Calculated properties

- Ho$_3$WN$_4$ (#221): r2SCAN meta-GGA atomic volume 13.1 Å³/atom
- CsBeF3 (Pnma): r2SCAN+rVV10 atomic volume 17.5 Å³/atom [measured: volume 18.54 Å³/atom (diffraction)]
- TlCaI3 (R-3): HSEsol atomic volume 43.4 Å³/atom
- EuSb₂O₄Cl (P4/mmm): r2SCAN+rVV10 atomic volume 15.7 Å³/atom